Computed values

r²SCAN+rVV10 gives Pm3̄m LaMg(100) on top of P3̄m1 AgScSe₂(101̄0) (remark: this method failed a lab check: work of separation) a work of separation of 2.13 J/m².

r²SCAN+rVV10 gives R3m KNO₃(112̄0) on top of Fm3̄m BaSe(100) a work of separation of 0.348 J/m², a shortest distance across of 2.75 Å and an interface dipole of -0.334 eV.

r²SCAN with HSE06 band edges gives C49-TiSi2 on InGaAs2(001) (remark: this method failed a lab check: a barrier's change between two contacts on one III–V crystal; this method failed a lab check: a barrier's change between two nitrides or other such compounds on Si or Ge) an electron barrier of -0.113 eV and a hole barrier of 0.632 eV.

r²SCAN+rVV10 gives Cmcm Pd₃Te₂(010) on top of P2₁3 RuSi(110) a shortest distance across of 2.32 Å and an interface dipole of -0.241 eV.

r²SCAN+rVV10 predicts that Fm3̄m TiN(100) on top of I4₁/amd Mo₂N(001), lattice match 2 has a work of separation of 1.85 J/m², a shortest distance across of 2.17 Å and a contact potential of -0.900 eV.

r²SCAN+rVV10 with HSE06 band edges predicts that the Cmce P(010)/P1̄ Ca₂V₂O₇(001) heterojunction has a valence offset (film less substrate) of 3.23 eV and a conduction offset (film less substrate) of -0.886 eV.

r²SCAN+rVV10 gives Fm3̄m NdS(100) on top of Fm3̄m Cu(111), lattice match 3 a work of separation of 1.62 J/m², a shortest distance across of 2.77 Å and a contact potential of -2.63 eV.

r²SCAN+rVV10 with HSE06 band edges gives PtSe2 on Mo0.5W0.5Se2 an electron barrier from the lower sheet into the upper of -0.400 eV.

r²SCAN+rVV10 with HSE06 band edges predicts that the I4/mmm Th₂N₂Te(102)/Fm3̄m NaCl(100) heterojunction has a valence offset (film less substrate) of 4.23 eV and a conduction offset (film less substrate) of -0.413 eV.

r²SCAN+rVV10 with HSE06 band edges predicts that the P3̄m1 SrZn₂As₂(0001)/P6₃mc InN(0001)A heterojunction has a valence offset (film less substrate) of 1.04 eV and a conduction offset (film less substrate) of 1.44 eV.

DFT (r2SCAN) gives Mn4Al11 in P-1 a shear modulus of 79 GPa and a Young's modulus of 185 GPa.

r²SCAN+rVV10 with HSE06 band edges gives C2/m SrBi2O4(100) on P42/mnm TiO2(110) a valence offset (film less substrate) of 0.516 eV and a conduction offset (film less substrate) of 0.675 eV.

r²SCAN+rVV10 predicts that F4̄3m BeSe(110) on top of I4₁/amd SrCu₂O₂(100) has a work of separation of 0.402 J/m², a shortest distance across of 2.34 Å and an interface dipole of -0.337 eV.

r²SCAN+rVV10 predicts that Im3̄m W(110) on top of P2₁/c LaVO₄(011) has a shortest distance across of 2.06 Å and an interface dipole of 1.17 eV.

r²SCAN+rVV10 with HSE06 band edges predicts that Pm-3m ScAl3(110) on P63/mmc YCuO2(11-20) (remark: this method failed a lab check: a barrier's change between two metals on one substrate) has an electron barrier of 0.972 eV and a hole barrier of 2.96 eV.

DFT (r2SCAN) predicts that the (102) chalcopyrite BeSiAs₂ surface has a surface energy of 1.05 J/m2.

r²SCAN+rVV10 with HSE06 band edges predicts that the C2/c Nb₂O₅(100)/Cmc2₁ Zn₂PN₃(100) heterojunction has a valence offset (film less substrate) of -1.59 eV and a conduction offset (film less substrate) of -1.69 eV.

r²SCAN+rVV10 with HSE06 band edges gives P63/mmc WB2(0001) on I-42m Cu2CdGeTe4(001) (remark: this method failed a lab check: a barrier's change between two metals on one substrate) an electron barrier of 0.373 eV and a hole barrier of 0.152 eV.

r²SCAN+rVV10 with HSE06 band edges gives the 2D heterostructure AlOCl/ZrS₂ (remark: this method failed a lab check: barrier for holes) a hole barrier from the lower sheet into the upper of 1.86 eV.

r²SCAN+rVV10 predicts that F4̄3m CdTe(110) on top of P4̄m2 InGaAs₂(112) [zincblende (110)] has a work of separation of 0.441 J/m², a shortest distance across of 2.57 Å and an interface dipole of -0.0693 eV.

r²SCAN+rVV10 with HSE06 band edges predicts that F-43m LiZnP(110) on I-42d ZnSnP2(110) has a valence offset (film less substrate) of 0.308 eV and a conduction offset (film less substrate) of 0.443 eV.

hybrid DFT (HSE06) predicts that Ca₂CdAs₂ in Cm, no. 8 has a calculated least direct gap of 1.38 eV and a calculated band gap with spin-orbit coupling of 1.30 eV. As measured, Ca2CdAs2 (Cm) has a band gap of 1.0 eV (UV/vis absorption).

r²SCAN+rVV10 gives I4/m CsAgO(110) on top of P6₃mc GaN(112̄0) a work of separation of 0.586 J/m², a shortest distance across of 1.90 Å and an interface dipole of -2.27 eV.

HSE06 with r²SCAN's spin-orbit shift gives the 2D heterostructure WSi₂N₄/SnSb₂Te₄ a calculated lower sheet's gap of 0.585 eV and a calculated upper sheet's gap of 2.73 eV.

r²SCAN+rVV10 gives Fm3̄m Ca(111) on top of I4/mmm MoSi₂(110) a work of separation of 2.11 J/m², a shortest distance across of 2.76 Å and a contact potential of -1.02 eV.

DFT (r2SCAN) gives the (023) Hf₃NiC surface in Cmcm, no. 63 (no spin) a surface energy of 2.29 J/m2.

r²SCAN+rVV10 gives W(110) on BaF2(111) (fluorite structure) (remark: this method failed a lab check: a work of adhesion's change between two substrates) a work of separation of 0.780 J/m², a work of adhesion (at most twice the metal's surface energy) of 0.775 J/m² and a contact angle of 143 degrees.

DFT (r2SCAN) gives the NiSi/SiGe(001) interface an interface energy of 1.49 J/m².

r²SCAN+rVV10 with HSE06 band edges predicts that PtSSe on HfSSe has an electron barrier from the lower sheet into the upper of 0.858 eV.

DFT (r2SCAN) predicts that Co₄GeB in Pnma, no. 62 has a volume of 10.3 Å³/atom.

r²SCAN+rVV10 gives Fm3̄m LaTe(100) on top of Pnma YScO₃(100) a shortest distance across of 2.29 Å and an interface dipole of 0.0869 eV.

HSE06 with r²SCAN's spin-orbit shift gives PtSeTe on WTe2 a calculated lower sheet's gap of 1.14 eV and a calculated upper sheet's gap of 1.13 eV.